Calculated properties

Task: estimate the GGA-PBEsol result for LaYO<sub>3</sub> (lanthanum yttriate) in P3m1, no. 156 (-2.25% biaxial strain in the (0001) plane).
Answer: lowest ω<sub>opt</sub>(Γ) (< 0 if imaginary) 119.1 cm⁻¹, average lattice thermal conductivity at room temperature 5.396 W m-1 K-1, in-plane (⊥ c) lattice thermal conductivity at room temperature 5.398 W m-1 K-1, c-axis component of the lattice thermal conductivity tensor at room temperature 5.391 W m-1 K-1 and mean κ<sub>lat</sub> of the monoisotopic crystal at room temperature 5.397 W m-1 K-1

Task: estimate the SevenNet-0 (machine-learned potential) result for cubic BaZrO3 in Pm-3m.
Answer: max. Γ phonon freq. (computed cell) 778.5 cm⁻¹

Task: estimate the r²SCAN result for Sr2Cu3O5 in Cmmm.
Answer: unit-cell parameter a 3.915 angstrom, b 19.33 angstrom, lattice parameter c 3.473 angstrom, crystallographic density D<sub>x</sub> 5.634 g/cm³, average distance from each atom to its closest neighbor 2.047 angstrom and average distance from Sr to its 8 nearest neighbors 2.619 angstrom
Experimentally, it has a = 3.929 Å (290 K, powder X-ray diffraction, on the paper's own axes).

Task: estimate the r2SCAN+D3(BJ) result for WRe<sub>2</sub>S<sub>5</sub>Te in Cm, no. 8.
Answer: electronic density of states near the Fermi level (within about 0.2 eV) 0.230 states/eV per atom